DFT results

Crystal & Space group & System & Functional & Remark & Result & expt. \\
\hline
Ag3NO3Se & R3c & Sn substituting for Se, 1 in 4 & r2SCAN & doubtful & computed widest band gap in the vicinity of the Fermi level 0.591 eV & - \\
chalcopyrite silver indium telluride & - & arsenic incorporated on the tellurium sublattice, 1/16 substitution & HSE06 & - & computed widest band gap in the vicinity of the Fermi level 0.844 eV; computed energy gap between occupied and unoccupied states 0.000 eV & undoped AgInTe2 (I-42d): band gap 1.0 eV \\
In$_2$GaAl$_5$N$_8$ & #8 & scandium incorporated on the indium sublattice (site 1 of 2), 1/4 substitution & HSE06 & - & computed widest band gap in the vicinity of the Fermi level 3.605 eV; computed energy gap between occupied and unoccupied states 3.605 eV & - \\
Cs2LiRhCl6 & P-3m1 & S substituting for Cl, 1 in 18 & HSE06 & - & computed widest band gap in the vicinity of the Fermi level 1.747 eV; computed energy gap between occupied and unoccupied states 1.747 eV; net spin magnetization integrated over the cell 1 μB; largest single-site spin moment (m$_{max}$) 0.525 μB & - \\
pyrite-type platinum pernitride & - & lutetium incorporated on the platinum sublattice, 1/8 substitution & HSE06 & - & computed widest band gap in the vicinity of the Fermi level 0.981 eV; computed energy gap between occupied and unoccupied states 0.000 eV & - \\
Zn$_6$S$_5$Se & #21 & gallium incorporated on the zinc sublattice (next to 4 S), 1/12 substitution & HSE06 & - & computed widest band gap in the vicinity of the Fermi level 2.450 eV; computed energy gap between occupied and unoccupied states 0.000 eV & - \\
Al3B2P4As & Cm & Si substituting for Al (next to 1 As and 3 P), 1 in 21 & HSE06 & doubtful: the cell isn't fully relaxed & computed widest band gap in the vicinity of the Fermi level 1.156 eV; computed energy gap between occupied and unoccupied states 0.000 eV & - \\
strontium hexafluorotitanate & #225 & - & r2SCAN & - & computed widest band gap in the vicinity of the Fermi level 5.453 eV; computed energy gap between occupied and unoccupied states 5.453 eV & - \\
ZrSi2C3 & Pmm2 & - & rMS-RPBEl & - & computed widest band gap in the vicinity of the Fermi level 0.213 eV; computed energy gap between occupied and unoccupied states 0.213 eV & - \\
NpAl$_3$ & #221 & lanthanum incorporated on the neptunium sublattice, 1/8 substitution & HSE06 & doubtful & computed widest band gap in the vicinity of the Fermi level 0.740 eV; computed energy gap between occupied and unoccupied states 0.740 eV & - \\
Na2SnBr4 & Cmmm & Pb substituting for Sn, 1 in 4 & r2SCAN0 & - & computed widest band gap in the vicinity of the Fermi level 4.280 eV; computed energy gap between occupied and unoccupied states 4.280 eV & - \\
ordered HfS$_{1.5}$Te$_{0.5}$ & - & atomically thin sheet & HISS & - & computed widest band gap in the vicinity of the Fermi level 0.869 eV; computed energy gap between occupied and unoccupied states 0.869 eV & - \\
InGa$_4$Al$_3$P$_8$ & #111 & - & DD-r2SCANH & - & computed widest band gap in the vicinity of the Fermi level 2.437 eV; computed energy gap between occupied and unoccupied states 2.437 eV & - \\
Al4GaB7P12 & P3m1 & far pair & HSE06 & - & computed widest band gap in the vicinity of the Fermi level 0.851 eV; computed energy gap between occupied and unoccupied states 0.851 eV & - \\
RbSnBi & P63mc & Ba substituting for Rb, 1 in 8 & r2SCAN & - & computed widest band gap in the vicinity of the Fermi level 0.218 eV; computed energy gap between occupied and unoccupied states 0.000 eV & - \\
pyrite-type magnesium peroxide & - & - & LDA & - & computed widest band gap in the vicinity of the Fermi level 3.854 eV; computed energy gap between occupied and unoccupied states 3.854 eV & MgO2 (Pa-3): optical gap 4.41 eV (nanostructure, UV-Vis absorption) \\
lithium niobite & #194 & ruthenium incorporated on the niobium sublattice, 1/8 substitution & HSE06 & - & computed widest band gap in the vicinity of the Fermi level 1.043 eV; computed energy gap between occupied and unoccupied states 0.000 eV & - \\
ZrNb3O6 & R-3 & V substituting for Zr, 1 in 4 & HSE06 & - & computed widest band gap in the vicinity of the Fermi level 1.085 eV; computed energy gap between occupied and unoccupied states 0.667 eV; net spin magnetization integrated over the cell 1 μB; largest single-site spin moment (m$_{max}$) 1.643 μB & - \\
Sr$_2$MnS$_2$F$_2$ & #115 & chromium incorporated on the manganese sublattice, 1/4 substitution & HSE06 & doubtful & computed widest band gap in the vicinity of the Fermi level 2.028 eV & - \\
RbMgH2F & P4/mmm & - & LDA & - & computed widest band gap in the vicinity of the Fermi level 2.200 eV; computed energy gap between occupied and unoccupied states 2.200 eV & - \\
tritin octafluoride & #14 & - & LDA & - & computed widest band gap in the vicinity of the Fermi level 3.110 eV; computed energy gap between occupied and unoccupied states 3.110 eV & - \\
In$_2$Al$_4$P$_5$Sb & #156 & - & HSE06 & - & computed widest band gap in the vicinity of the Fermi level 0.998 eV; computed energy gap between occupied and unoccupied states 0.998 eV & - \\
Mg$_2$CuInSe$_4$ & #8 & neutral indium monovacancy, 32 atoms/cell & HSEsol & doubtful: a hybrid seldom loses a moment, so this one has probably kept a false state from its start & computed widest band gap in the vicinity of the Fermi level 0.909 eV; computed energy gap between occupied and unoccupied states 0.000 eV; net spin magnetization integrated over the cell 0.001 μB; largest single-site spin moment (m$_{max}$) 0.108 μB & - \\
GaAl$_3$P$_2$As$_2$ & #160 & neutral gallium monovacancy, 32 atoms/cell & LDA & doubtful & computed widest band gap in the vicinity of the Fermi level 1.002 eV & - \\
Mg3V2O8 & Cmce & Pt substituting for Mg (site 1 of 2), 1 in 6 & HISS & doubtful & computed widest band gap in the vicinity of the Fermi level 2.207 eV & undoped Mg3V2O8 (Cmce): optical gap 3.85 eV (fundamental absorption boundary, optical absorption) \\
seligmannite CuPbAsS$_3$ & - & - & LDA & - & computed widest band gap in the vicinity of the Fermi level 0.558 eV; computed energy gap between occupied and unoccupied states 0.558 eV & band gap 1.31 eV (orthorhombic) \\
KAlC$_2$O$_6$ & #148 & neutral oxygen self-interstitial, 40 atoms/cell & N12 & - & computed widest band gap in the vicinity of the Fermi level 4.796 eV; computed energy gap between occupied and unoccupied states 4.796 eV & - \\
tetragonal silicon disulfide & - & tin incorporated on the silicon sublattice, 1/16 substitution & HSE06 & - & computed widest band gap in the vicinity of the Fermi level 3.947 eV; computed energy gap between occupied and unoccupied states 3.947 eV & - \\
WCl$_3$Br & #12 & - & HISS & doubtful & computed widest band gap in the vicinity of the Fermi level 1.388 eV & - \\
K$_2$Ca$_2$SbBi & #99 & - & BEEF-vdW & - & computed widest band gap in the vicinity of the Fermi level 1.291 eV; computed energy gap between occupied and unoccupied states 1.291 eV & - \\
Mg$_3$Zn$_5$S$_5$Se$_3$ & #6 & copper incorporated on the zinc sublattice (site 4 of 5), 1/10 substitution & HSE06 & doubtful: a missing or small moment may come from starting with too little spin, or none & computed widest band gap in the vicinity of the Fermi level 2.480 eV; computed energy gap between occupied and unoccupied states 0.000 eV; net spin magnetization integrated over the cell 0.000 μB; largest single-site spin moment (m$_{max}$) 0.000 μB & - \\
cadmium cyanamide & #166 & - & HSE12 & - & computed widest band gap in the vicinity of the Fermi level 4.065 eV; computed energy gap between occupied and unoccupied states 4.065 eV & - \\